* MnFeNi [I4mm, no. 107], under uniaxial strain of +0.75% in the [001] direction: PET-OMat-S (machine-learned potential) (remark: not the ground state) volume 11 Å³ per atom
* PtNi4Si5 [P4/mmm, no. 123]: rev-vdW-DF2 volume 12 Å³ per atom
* wurtzite cadmium monoxide [P6_3mc, no. 186]: PBE+U volume 17 Å³ per atom; vs experiment: CdO (Fm-3m): volume = 12.95 Å³/atom (diffraction)
* SrBiFeMnO6 [R3, no. 146]: GGA-PBE volume 12 Å³ per atom
* ordered Sb2As3Ga0.5Al0.5 [P3m1, no. 156]: GGA-PBEsol volume 29 Å³ per atom
* ZrTiSi4 [Pmmn]: r²SCAN volume 15 Å³ per atom
* InGaNSb [Pmm2, no. 25]: GGA-PBE volume 22 Å³ per atom
* HfZrMo4N6 [P3m1]: PET-OMat-S (machine-learned potential) volume 11 Å³ per atom
* zinc-blende CuCl [F-43m], +1.5% uniaxial strain along [110]: GFN1-xTB (tight binding) volume 21 Å³ per atom; vs experiment: unstrained CuCl (F-43m): volume = 19.90 Å³/atom (diffraction)
* indium(II) telluride [Fm-3m, no. 225]: PET-MAD-S 1.6 (machine-learned potential) volume 30 Å³ per atom; vs experiment: volume = 29.22 Å³/atom (diffraction)
* Na2PtC2 [P-3m1, no. 164]: SevenNet-0 (machine-learned potential) volume 19 Å³ per atom
* Ti6CN5 [C2/m], +1.5% biaxial strain in the (001) plane: PET-OMat-S (machine-learned potential) volume 10 Å³ per atom
* body-centered cubic elemental tantalum: GGA-PBE volume 18 Å³ per atom; vs experiment: volume = 18.06 Å³/atom (diffraction)
* La3Se4Br [C2/m]: GGA-PBEsol volume 31 Å³ per atom
* TiAl2 [I4/mmm, no. 139]: GGA-PBE volume 16 Å³ per atom; vs experiment: TiAl2 (Cmmm): volume = 16.09 Å³/atom (diffraction)
* ordered In0.5Ga0.5Se0.5Te0.5 [Amm2, no. 38]: GGA-PBE volume 29 Å³ per atom
* Mo7RuN8 [P-3m1, no. 164]: PET-OMAD-S (machine-learned potential) volume 10 Å³ per atom
* ordered Sn0.25Si0.25Ge0.5 [R3m, no. 160]: GGA-PBEsol volume 25 Å³ per atom
* VMnAs [P4/nmm, no. 129]: PET-OMat-S (machine-learned potential) volume 14 Å³ per atom; vs experiment: volume = 14.97 Å³/atom (diffraction)
* ordered Mg0.5Cd0.5Te [I-42d, no. 122]: GGA-PBE volume 35 Å³ per atom
* ordered Ga3.5Al0.5NAs3 [R3m, no. 160]: GGA-PBE volume 20 Å³ per atom
* cubic K2PtBr6 [Fm-3m]: GGA-PBEsol volume 30 Å³ per atom; vs experiment: volume = 30.80 Å³/atom (diffraction)
* ScInGa2O6 [R3, no. 146]: PET-OMAD-S (machine-learned potential) volume 11 Å³ per atom
* MoSiC2 [P6_3mc, no. 186]: GGA-PBEsol volume 11 Å³ per atom
* B2 ZrPd: r²SCAN volume 19 Å³ per atom
* B2 nickel monoaluminide: PET-OMAD-S (machine-learned potential) volume 12 Å³ per atom; vs experiment: volume = 11.96 Å³/atom (diffraction)
* Sr2PbHf3O9 [P4/mmm, no. 123], at 4 GPa: PET-OMat-S (machine-learned potential) volume 14 Å³ per atom
* GeSi2O6 [C2, no. 5], -1% (001) biaxial strain: GGA-PBEsol volume 13 Å³ per atom
* YScTaNbO8 [P2, no. 3], under uniaxial strain of -3.6% in the [001] direction: PET-OMat-S (machine-learned potential) volume 12 Å³ per atom
* Ti2Mo2C3Si [P63/mmc]: SevenNet-0 (machine-learned potential) volume 12 Å³ per atom
* antiperovskite Sc3SnC: r²SCAN volume 19 Å³ per atom
* Zn3CS [P3m1, no. 156]: GGA-PBEsol volume 14 Å³ per atom